First-principles data

formula, space group, method, remark, computed band gap [eV], expt.
KBaAg₂Te₄, "P4mm, no. 99", r2SCAN+rVV10, -, 0.00, -
BeThO₃, "Pm-3m, no. 221", HSE, -, 3.99, -
CaOsN2, R-3m, r2SCAN+rVV10, -, 0.00, -
CuNiO2, C2/m, HSE, -, 3.10, CuNiO2 (phase not stated): band gap 2.4 eV (sol-gel film on p-Si)
TiVCrB₂, "P4₂/mnm, no. 136", r²SCAN, -, 0.00, -
BaLaNiO₄, "I4mm, no. 107", r2SCAN+rVV10, -, 0.00, -
CsPrZnTe3, Cmcm, HSE, 4f levels left out, 2.06, "band gap 2.12 eV (orthorhombic, approximate)"
germanane (GeH), P63mc, HSE, -, 1.78, -
Pb₂TiSnO₆, "P4mm, no. 99", r2SCANh, -, 3.47, -
lithium orthoplumbate, "P-43m, no. 215", an optimally tuned hybrid with spin-orbit coupling, -, 4.05, -
K₂PdSe₂, "Immm, no. 71", HSE, -, 1.67, -
Li₂AgAs, "F-43m, no. 216", HSE, -, 0.33, -
SrCuSeF, "P4/nmm, no. 129", DD-r2SCANH with spin-orbit coupling, -, 3.01, "SrCuSeF (P4/nmm): optical gap 2.8 eV (at an unstated temperature, by optical transmission, on a film)"
LiSbSe₂, "R-3m, no. 166", r2SCAN+rVV10, -, 0.84, -
matlockite (lead chloride fluoride), -, HSE06+D3, -, 4.55, "band gap 5.2 eV (single crystal, reflection spectroscopy)"
zirconium(III) chloride, "Cmcm, no. 63", r2SCAN+rVV10, -, 0.21, -